DFT results

## AlTaO4 in Pbcn, (010) surface, 16.9 Å film
PBE0@PBE results
calculated E$_{g}$ (direct): 5.970 eV

## 1T-hafnium disulfide
r2SCAN+D3(BJ) results
calculated E$_{g}$ (direct): 2.239 eV

## ruthenium in Fm$\bar{3}$m, No. 225, neutral carbon interstitial defect ($\mathrm{C_{i}}$), 27 atoms/cell
DFT (PBE) results
largest displacement magnitude among host-lattice atoms: 0.101 Å

## BeLiBO$_{3}$ in P$\bar{1}$, No. 2
DFT (PBEsol) results
lattice parameter a: 4.627 Å
lattice parameter b: 4.683 Å
lattice constant c: 5.840 Å
theoretical density: 2.445 g/cm³
average nearest-neighbour interatomic distance: 1.493 Å
separation of the closest pair of atoms: 1.356 Å
experiment: a = 4.626, b = 4.686, c = 5.894 Å (293 K, X-ray diffraction, on the paper's own axes)

## LiNb2O5 in Pmmn, (010) surface, 6.1 Å film
DFT (PBE) results
remark: doubtful: it includes the strain energy of another functional's geometry
specific surface energy: 0.65 J/m²

## indium monotelluride in I4/mcm, No. 140
DFT (LDA) results
remark: doubtful: it includes the strain energy of another functional's geometry
enthalpy of formation: -0.27 eV per atom
experiment: formation enthalpy -17.2 kcal/mol, or -0.373 eV/atom (298 K)

## Zn5HgS6 in Pm
Stillinger-Weber (force field) results
cell volume per atom: 20.7 Å³/atom

## Al$_{4}$Cu$_{3}$Ni in P4/mmm, No. 123, indium atom occupying an aluminum lattice site ($\mathrm{In_{Al}}$) (14-fold site), 25% In substitution
DFT (PBEsol) results
density of states within about 0.4 eV of the Fermi energy: 0.237 states/eV per atom